Computed values

zinc blende AlSb, +1.5% biaxial strain in the (001) plane by DFT (r2SCAN) → volume 30 Å³/atom [observed: unstrained AlSb (F-43m): volume 28.86 Å³/atom (diffraction)]